| Formula | Space group | System | measured | Theory | Calculated smallest direct gap [eV] |
|---|---|---|---|---|---|
| ordered Cd0.25Zn0.75O | P3m1 | (11-20) surface plane, 4.9 Å film | Cd0.25Zn0.75O (alloy, P63mc): band gap = 2.46 eV (film, near-band-edge luminescence) | HSE06@PBE | 2.883 |
| YRbS2 | R-3m | - | - | HSE06@PBE | 4.098 |